Within PBEsol, ordered Si2.5Ge0.5N4 (space group #6) (-1.2% [010] uniaxial strain) is found to have a cell parameter a of 7.696 Å, a lattice constant b of 2.903 Å, a c-axis length of 7.720 Å, a D_calc of 3.607 g cm⁻³, an average distance from each atom to its closest neighbor of 1.738 Å and a min. N–1NN distance of 1.719 Å.
Within rev-vdW-DF2, TaSi5C3Ge3 (space group #156) is found to have a calculated bandgap energy of 0.00 eV.
A free-standing 2D crystal of ordered GaSe0.5S0.5 (+2% in-plane biaxial strain) was studied in CHGNet 0.3.0 (machine-learned potential), where its energy difference ΔE with respect to the unstrained lattice equals 3.706 meV per atom and its mean in-plane 2D stress (positive = tensile) equals 0.927 N/m.
Within r2SCAN, Mo6IrAu (space group #200) (+3% biaxial strain in (110), no Poisson relaxation) is found to have a near-Fermi-level density of states (DOS, window half-width ≈ 0.2 eV) of 1.076 states/eV per atom.
Within PBEsol, TaVCo2 (space group #123) (lattice parameters set to TaVRu2 values) is found to have an average distance from each atom to its closest neighbor of 2.577 Å and a Co-site bond length averaged over the 13 nearest neighbours of 2.755 Å.
Within SevenNet-l3i5 (machine-learned potential), HfZr2TiO8 (space group #82) (+1.5% biaxial strain parallel to (110)) is found to have an energy difference ΔE with respect to the unstrained lattice of -1.562 meV per atom and a direction-averaged in-plane stress σip (positive for tension) of -0.432 GPa.
Within LDA, bcc titanium (pressurized to 20 GPa) is found to have a V/N of 13.9 Å³/atom. In the lab, Ti (Im-3m) at ambient pressure shows a volume of 17.68 Å³/atom (298 K, diffraction).
Within Stillinger-Weber (force field), CdHgZn3Te5 (space group #8) (+1% [001] uniaxial strain) is found to have a V/N of 30.5 Å³/atom.
Within PBEsol, TiZrCN (space group #160) is found to have a V/N of 10.9 Å³/atom.
Within PBE, rocksalt lanthanum monosulfide (space group #225) (remark: without LO-TO splitting) is found to have a top zone-centre optical mode of 252 cm⁻¹.
GaAl2As2Sb (space group Cm) was studied in PBE, where its heat of formation equals -0.33 eV/atom.
ordered Si0.5Ge0.5 (space group #187) was studied in Tersoff (force field), where its G_Hill equals 55.51 GPa, its E_VRH equals 137.1 GPa, its second-order elastic constant C11 equals 165.4 GPa, its second-order elastic constant C12 equals 53.51 GPa, its second-order elastic constant C13 equals 40.44 GPa and its second-order elastic constant C33 equals 175.9 GPa.
K2Ag2SeTe (space group #99) (+2% biaxial strain parallel to (001)) was studied in PBEsol, where its calculated bandgap energy equals 0.56 eV.
Ga2AlSb3 (space group #12) (+2% biaxial strain in (001), no Poisson relaxation) was studied in PET-OMat-S (machine-learned potential), where its energy difference ΔE with respect to the unstrained lattice equals 6.555 meV per atom and its direction-averaged in-plane stress σip (positive for tension) equals 2.126 GPa.
ordered Si0.125Ge0.875 (space group #215) (+1% biaxial strain parallel to (110)) was studied in GFN1-xTB (tight binding), where its energy difference ΔE with respect to the unstrained lattice equals 1.962 meV per atom and its direction-averaged in-plane stress σip (positive for tension) equals 1.285 GPa.
ordered CdS0.375Se0.625 (space group #12) was studied in mBJ (remark: doubtful), where its electron band mass equals 0.24 m_0.
Within PBEsol+SOC, GaYN2 (space group #156) is found to have a calculated bandgap energy of 0.80 eV.
Within r2SCAN, nickel chromate (NiCrO4) (space group #63) (-0.5% [100] uniaxial strain) is found to have a largest atomic spin magnetic moment of 1.584 μ_B, an energy difference ΔE with respect to the unstrained lattice of 0.182 meV per atom and a tension-positive uniaxial stress of -0.947 GPa.
FeCoPdNi (space group Pmmm) (+1.5% biaxial strain in the (100) plane) was studied in r2SCAN, where its near-Fermi-level density of states (DOS, window half-width ≈ 0.2 eV) equals 0.458 states/eV per atom, its DOS spin polarization near EF equals -40.57 % and its largest atomic spin magnetic moment equals 3.125 μ_B.
Within PBEsol, gamma-magnesium silver antimonide (-1.2% biaxial strain parallel to (001)) is found to have a D_calc of 6.269 g cm⁻³, an average distance from each atom to its closest neighbor of 2.796 Å, a min. Sb–1NN distance of 2.796 Å, a maximum first-shell Sb–neighbour separation r_max of 2.796 Å and an out-of-plane strain ε⊥ for the (001) orientation of 1.710 %.
HfWC2 (space group R-3m) was studied in LDA, where its V/N equals 10.9 Å³/atom.
Within PBEsol, V3Se4 (space group #12) (+2% biaxial strain parallel to (001)) is found to have a maximum first-shell V–neighbour separation r_max of 2.804 Å and an out-of-plane strain ε⊥ for the (001) orientation of -0.961 %.
A15 Mo3Ga was studied in PBEsol, where its V/N equals 14.8 Å³/atom. Experiment gives it a volume of 15.05 Å³/atom (35 K, diffraction).
delta-MgB2H8 (+0.5% biaxial strain parallel to (100)) was studied in optB86b-vdW, where its hole effective mass (harmonic mean over directions) equals 1.951 m_0.
Sc2AlN3 (space group #146) was studied in PBEsol (remark: without LO-TO splitting), where its top zone-centre optical mode equals 702 cm⁻¹.
Within PET-OMat-S (machine-learned potential), Ga2AlSb2As (space group #156) is found to have a second-order elastic constant C44 of 27.53 GPa, a ν_VRH of 0.242, a Vickers hardness HV from an empirical formula of 4.724 GPa, a polycrystalline P-wave velocity of 4.360 km s⁻¹, a speed of sound (shear waves, polycrystal) of 2.544 km s⁻¹ and a Debye temperature (elastic) of 277.4 K.
Within PBEsol, Pb3SnTi2O9 (space group #6) is found to have a D_calc of 8.419 g cm⁻³, an average distance from each atom to its closest neighbor of 2.029 Å, a cell parameter a of 5.712 Å, a lattice constant b of 3.957 Å, a c-axis length of 8.903 Å and an interaxial angle β in the conventional cell of 106.1 deg.
Within PET-OMAD-S (machine-learned potential), ordered TiSi0.5Ge0.5 (space group #10) (-1.5% biaxial strain parallel to (001)) is found to have an energy difference ΔE with respect to the unstrained lattice of 4.616 meV per atom and a direction-averaged in-plane stress σip (positive for tension) of -3.370 GPa.
Within LDA, CsNa5S6 (space group #38) is found to have a D_calc of 2.581 g cm⁻³, an average distance from each atom to its closest neighbor of 2.489 Å, a cell parameter a of 5.235 Å, a lattice constant b of 13.54 Å, a c-axis length of 7.993 Å and a Cs-site bond length averaged over the 6 nearest neighbours of 3.187 Å.
Within PBEsol, NaGe5 (space group #113) (-1% [110] uniaxial strain) is found to have a V/N of 20.3 Å³/atom.
BST50 (BaSrTi2O6) (space group #99) (+2.4% [100] uniaxial strain) was studied in RPBE, where its V/N equals 13.4 Å³/atom.
Within PBEsol, a free-standing 2D crystal of SnSSe is found to have a heat of formation of -0.38 eV/atom.